{"compound": "VB", "space_group": "I41/amd", "method": "MACE-MPA-0 (machine-learned potential)", "volume [Å³/atom]": 9.1, "expt.": "VB (Cmcm): volume = 9.43 Å³/atom (diffraction)"}
{"compound": "MgYPdAu", "system": "(110) surface slab, approx. thickness 12 Å, Ag instead of the outermost Au", "method": "WC", "E_vac − E_F [eV]": 3.04}
{"compound": "Rb2MgCdF6", "space_group": "P4/mmm, #123", "system": "substitutional chlorine on the fluorine site (Cl_F) (next to 2 Cd), 1 out of 18", "method": "HSE", "length of lattice vector a [Å]": 5.990, "c lattice constant [Å]": 4.569, "average of the 2 shortest interatomic distances from the doping site [Å]": 2.486, "per-atom volume change ΔV/V_0 [%]": 5.686}
{"compound": "VPt3S3Se5", "space_group": "Cm, #8", "method": "rVV10", "N(E) within ~0.4 eV of E_F [states/eV per atom]": 0.394, "electron spin polarization in an energy window around E_F [%]": 45.86, "largest atomic spin magnetic moment [μ_B]": 1.111}